Simulation summary

MACE-MPA-0 (machine-learned potential) predicts that BaSrSc<sub>4</sub>O<sub>8</sub> [P1, #1] has a bulk modulus of 43 GPa.

DFT-PBEsol predicts that UFe₃B₂ [P6/mmm] has a density of states within about 0.2 eV of the Fermi level of 0.686 states/eV per atom.

optB88-vdW gives PtZr<sub>3</sub>Se<sub>6</sub>Te<sub>2</sub> [P3m1, #156] (pressurized to 4.5 GPa) a calculated band gap of 0.0 eV.

DFT-PBEsol gives CdBi2O4 [C2/m] a hole mass (harmonic mean over directions) of 0.964 m_e, a shear modulus (Hill average) of 22.53 GPa, a Young's modulus (Hill average) of 59.53 GPa, a Poisson's ratio (Hill average) of 0.321 and a longitudinal speed of sound in a polycrystal of 3.082 km/s.

DFT-HSE06 gives CaHfN<sub>2</sub> [Imma, #74] (ordered P-1 structure) (remark: doubtful: it includes the strain energy of another functional's geometry) an energy relative to the R-3m order of 184.9 meV/atom.

SevenNet-l3i5 (machine-learned potential) gives Fe<sub>5</sub>NiPt<sub>6</sub> [Immm, #71] (remark: not the ground state) a volume of 14 Å³ per atom.

rev-vdW-DF2 gives BiPOS2 [P4/nmm] (at 2 GPa) a volume of 18 Å³ per atom.

DFT-HSE06 gives TlAu2BiCl6 [R-3] (remark: doubtful: it relaxed to a cell whose proportions differ from the given one's by over 8%) a volume of 33 Å³ per atom.

PET-OMat-S (machine-learned potential) predicts that Ba<sub>6</sub>Zn<sub>2</sub>CdIn<sub>3</sub> [Immm, #71] (remark: without LO-TO splitting) has a top optical phonon of 90 cm⁻¹.

DFT-r2SCAN gives Pd<sub>4</sub>In<sub>3</sub>Sn<sub>2</sub>Sb [P3m1, #156] (constrained to the Au<sub>4</sub>In<sub>3</sub>Sn<sub>2</sub>Sb lattice) a density of states within about 0.2 eV of the Fermi level of 0.381 states/eV per atom.

DFT (LDA) gives carbon diselenide [Pnma, #62] (pressurized to 4 GPa) a calculated smallest direct gap of 1.395 eV.

PET-MAD-S 1.6 (machine-learned potential) gives TiZnBi [I4/mmm] an energy of formation of -0.2 eV per atom.

DFT-PBEsol predicts that SrGa6 [Pm-3m] has a volume of 29 Å³ per atom.

DFT-HSE06 predicts that tin [Cmcm, #63] (+3% biaxial strain parallel to (001)) has a volume of 40 Å³ per atom. As measured, unstrained Sn (I41/amd) has a volume of 27.05 Å³/atom (diffraction).

DFT-r2SCAN predicts that HfZrGe<sub>2</sub>O<sub>8</sub> [Cm, #8] has a mean electron mass of 0.53 electron masses.

r2SCAN+rVV10 gives C<sub>4</sub>H<sub>10</sub>Cl<sub>2</sub>N<sub>10</sub>Zn [C2/c, #15] (pressurized to 16 GPa) (remark: doubtful) a mean electron mass of 2.79 electron masses.

r2SCAN+D3(BJ) gives monoclinic Hf₂ReS₃Se₃ [Cm] (under biaxial strain of +1% in the (001) plane) a lattice constant a of 13.00 Å, a lattice constant b of 3.457 Å, a lattice constant c of 10.22 Å, a density of 7.316 g/cm³, a mean distance to the nearest neighbour of 2.515 Å and a shortest distance from S to its first shell of neighbours of 2.429 Å.

PBEsol+SOC gives TiCo [Pm-3m, #221] (-1.2% uniaxial deformation along [111]) a density of states within about 0.2 eV of the Fermi level of 1.175 states/eV per atom, a largest spin moment on one atom of 0.681 μB and a largest orbital moment on one atom, in size of 0.025 μB.

DFT-PBEsol gives TaRh [P4/nmm, #129] a bulk modulus of 236 GPa.

rev-vdW-DF2 predicts that bismuth diselenide [C2/m, #12] has a calculated smallest direct gap of 0.654 eV.

DFT-r2SCAN predicts that Nb2MoAl12 [Cm] has a volume of 16 Å³ per atom.

DFT-r2SCAN predicts that BaPbTa<sub>2</sub>O<sub>6</sub> [P4/mmm, #123] (-1% biaxial strain parallel to (001)) has a volume of 13 Å³ per atom.

DFT-PBEsol predicts that Cr<sub>4</sub>Cd<sub>2</sub>CAs [P-3m1, #164] (remark: not the ground state; doubtful) has a volume of 13 Å³ per atom.

MACE-MPA-0 (machine-learned potential) gives Zn<sub>2</sub>AuAl [P4/mmm, #123] (remark: without LO-TO splitting) a top optical phonon of 203 cm⁻¹.

PET-OMAD-S (machine-learned potential) gives HfZrCu<sub>2</sub>Ga<sub>2</sub> [P-6m2, #187] (P-6m2 atomic arrangement with 75% mixed pairs) an energy of formation of -0.5 eV per atom.

PBEsol+DMFT gives Mn5Al3 [I4/mcm] a largest lasting moment of a d shell in the paramagnet of 3.136 μB and a largest instantaneous moment of a d shell of 3.375 μB.

DFT-PBEsol predicts that Ti<sub>4</sub>Mo<sub>5</sub>Al [P4/mmm, #123] has a density of states within about 0.2 eV of the Fermi level of 1.180 states/eV per atom.

DFT-HSE06 gives CaCdAs [C2/m, #12] (constrained to the CaZnAs lattice) a bulk modulus of 77 GPa.

r2SCAN+rVV10 predicts that CdGeI4 [C2/m] (at 4 GPa) has a lattice constant a of 14.76 Å, a lattice constant b of 4.097 Å, a lattice constant c of 7.028 Å, a density of 6.130 g/cm³, a mean distance to the nearest neighbour of 2.931 Å and a shortest distance from I to its first shell of neighbours of 2.928 Å.

vdW-DF2 predicts that Mg<sub>6</sub>S<sub>5</sub>Se [C2/m, #12] has a calculated smallest direct gap of 2.474 eV.

DFT-r2SCAN predicts that Ti<sub>4</sub>CoCu<sub>8</sub>Al<sub>3</sub> [P4/mmm, #123] (pressurized to 8 GPa) has a lattice constant a of 2.838 Å, a lattice constant c of 25.25 Å, a density of 6.856 g/cm³ and a mean distance to the nearest neighbour of 2.509 Å.

DFT-r2SCAN gives InAl7As7Bi [Cm] an energy of formation of -0.5 eV per atom.